Simulation summary

Q: What does HSE06 give for InF (indium fluoride) (Fm-3m, cubic)?
A: The calculated minimum vertical band gap is 1.567 eV.

Measurements on unstrained Cu2SiS3 (Cc) find a band gap of 2.56 eV (powder).
Q: What does r2SCAN+D3(BJ)-ATM give for monoclinic Cu2SiS3 (Cc) (+3% biaxial strain in the (001) plane, other dimensions held)?
A: The calculated minimum vertical band gap is 1.444 eV.